Calculated properties

Q: What does DFT-PBEsol give for TlAgHfTe3 in #11 (remark: without LO-TO splitting)?
A: The highest zone-center phonon frequency is 173 cm-1.

Q: What does r²SCAN+rVV10 give for Ti(SCN)2S in #1?
A: The static dielectric constant is 9.7.

Task: estimate the r²SCAN+rVV10 result for Lu3AgSiSe7 in #173.
Answer: formation energy -1.39 eV/atom

Task: estimate the DFT-r2SCAN result for Li2H in #164.
Answer: least plasma energy over polarisations 3.97 eV, share of sunlight that a flat surface absorbs 31 %, plasmonic quality −ε1/ε2 at 633 nm 6.65, reflectance at 633 nm 62 % and transmittance of daylight through a film 10 nm thick 96 %

Task: estimate the DFT-r2SCAN result for Bi2ScO4Br in P4/mmm.
Answer: net magnetic moment 0.00 μB/atom

Task: estimate the PET-MAD, in a cluster expansion on structures that the potential relaxed and DFT didn't result for LiSn2Se3 in #71 (pair: Li Sn) (remark: from a poor fit).
Answer: share of antisites at 1000 K by a learned potential's cluster expansion 66.7 % and ordering energy by a learned potential's cluster expansion 7 meV per atom

Task: estimate the DFT-r2SCAN result for LiAg3O2 in Ibam.
Answer: volume 14.0 Å³/atom
In experiments on it, the volume is 14.10 Å³/atom (diffraction).

Task: estimate the DFT-r2SCAN result for CaMgAg2 in Fm-3m.
Answer: phonon-limited resistivity at 300 K along the best direction in r2SCAN 14.98 μΩ cm, ratio of the highest to the lowest resistivity by direction in r2SCAN 1, phonon-limited resistivity at 77 K by Ziman's formula 3.36 μΩ cm, rise of the phonon-limited resistivity with temperature at 300 K in r2SCAN 0.34 % per K, Drude lifetime of the electrons at 300 K in r2SCAN 7.6 fs and plasma energy in r2SCAN 6.56 eV

Task: estimate the linear response in PBEsol, with spin-orbit coupling result for LiTl in #221.
Answer: electron-phonon coupling λ, with spin-orbit coupling 0.67

Q: What does DFT-r2SCAN give for Sr19V12O49 in #143?
A: The net magnetic moment is 0.00 μB/atom.

Q: What does r²SCAN+rVV10 give for BaCrS2 in #129?
A: The largest atomic moment is 3.28 μB, the magnetisation is 0.00 T and the lead of parallel spins over the best other order is -4 meV per magnetic atom.

Task: estimate the DFT-HSE06 result for Ge7Sb2Se10 in #8.
Answer: calculated band gap 0.49 eV

Q: What does anisotropic Eliashberg theory in PBEsol give for SrPt3Be2 in #191?
A: The superconducting temperature by anisotropic Eliashberg theory is 0.0 K.

Task: estimate the r²SCAN+U result for RbLiMoO4 in P3.
Answer: volume 17.5 Å³/atom

Q: What does DFT-r2SCAN give for NaCa2N in #194?
A: The phonon-limited resistivity at 300 K along the best direction in r2SCAN is 5.18 μΩ cm, the ratio of the highest to the lowest resistivity by direction in r2SCAN is 33.19, the phonon-limited resistivity at 77 K by Ziman's formula in r2SCAN is 1.09 μΩ cm, the rise of the phonon-limited resistivity with temperature at 300 K in r2SCAN is 0.38 % per K, the Drude lifetime of the electrons at 300 K in r2SCAN is 46.8 fs and the plasma energy in r2SCAN is 3.70 eV.

Q: What does DFT-r2SCAN give for CaCu2P2 in #139?
A: The density is 4.90 g/cm³, the energy above competing phases is 20 meV/atom, the cohesive energy is 3.98 eV/atom and the states at Fermi level is 0.25 per eV per atom.

Q: What does DFT-PBE give for HfNiAs in #62?
A: The formation energy is -0.78 eV/atom.

Task: estimate the r²SCAN+rVV10 result for NaBaP in #189.
Answer: Fröhlich coupling α of the electrons 1.09, binding of the electrons' large polaron 34.1 meV, Fröhlich coupling α of the holes 1.14, binding of the holes' large polaron 35.7 meV, mean energy of the longitudinal polar phonons 31 meV and static permittivity behind the polarons 17.5

Q: What does PBEsol, quasi-harmonic to first order give for Ir3Sn7 in #229?
A: The mean linear thermal expansion from 300 to 1000 K by PBEsol is 11.2 10⁻⁶/K, the mean linear thermal expansion at 300 K by PBEsol is 10.6 10⁻⁶/K, the mean Grüneisen parameter at 300 K by PBEsol is 2.05 and the thermal pressure coefficient at 300 K by PBEsol is 3.99 MPa/K.

Q: What does DFT-r2SCAN give for Ge9N8Se2S4 in #28?
A: The formation energy is -0.20 eV/atom.

Q: What does DFT-r2SCAN give for Ba2Hg in #139?
A: The net magnetic moment is 0.00 μB/atom.

Task: estimate the DFT-r2SCAN result for RbClO3 in #160.
Answer: highest vibration at Γ, without the longitudinal shift 945 cm⁻¹, strongest Raman line between 700 and 1400 cm⁻¹ 938 cm⁻¹, scattering efficiency of the strongest Raman line between 700 and 1400 cm⁻¹ 114.2 10⁻⁹ per cm and steradian, scattering efficiency of all the Raman lines between 700 and 1400 cm⁻¹, longitudinal ones aside 156.4 10⁻⁹ per cm and steradian and share of the strongest Raman line between 700 and 1400 cm⁻¹ in the spectrum's area 44 %

Task: estimate the r²SCAN+rVV10, averaged at 300 K result for LiSrAs in Pnma.
Answer: mean hole mass 0.486 mₑ

Q: What does r²SCAN+rVV10 give for Ca2TaNbN4 in #166?
A: The formation energy is -1.48 eV/atom.

Task: estimate the DFT-r2SCAN result for LiBrF2 in #5.
Answer: change of the mean refractive index with pressure 38.83 10⁻³ per GPa, largest stress-optic coefficient 57.2 per TPa, largest acousto-optic figure of merit for longitudinal sound 49.55 10⁻¹⁵ s³/kg and largest Brillouin figure n⁷p²/ρv 572.2 10⁻⁹ m² s/kg

Task: estimate the DFT-r2SCAN result for Sc3Ir3SnP2 in #174.
Answer: volume 16.3 Å³/atom

Task: estimate the a learned potential, harmonic, on a structure that the potential relaxed and DFT didn't result for Zr5TiTc4 in #123.
Answer: lowest optical phonon at Γ (negative if imaginary) by a learned potential 38 cm⁻¹, highest phonon at Γ without the LO shift by a learned potential 307 cm⁻¹, lowest phonon among the waves that double the cell (negative if imaginary) by a learned potential 18 cm⁻¹, most imaginary phonon (negative, or 0 if there is none) by a learned potential 0 cm⁻¹, top of the phonon spectrum by a learned potential 308 cm⁻¹ and mean phonon frequency by a learned potential 159 cm⁻¹

Task: estimate the DD-r²SCANH with spin-orbit coupling result for spinel-type HgAl2Se4.
Answer: calculated band gap 1.44 eV

Task: estimate the DFT-r2SCAN result for Ti2MoSn in #225.
Answer: density 7.58 g/cm³, cohesive energy 4.84 eV/atom and states at Fermi level 0.314 per eV per atom

Task: estimate the DFT-r2SCAN result for 1T-SiTe2 in P-3m1.
Answer: density 5.33 g/cm³, energy above competing phases 151 meV/atom, cohesive energy 3.02 eV/atom and states at Fermi level 0.52 per eV per atom
As measured, SiTe2 (CdI2 type, P-3m1) has a density of 4.39 g/cm³ (pycnometry).

Q: What does DFT-r2SCAN give for SrMgGe2O6 in #15?
A: The volume is 12.5 Å³/atom.

Task: estimate the DFT-HSE06 result for LiAgCeCl6 in #149.
Answer: calculated band gap 2.06 eV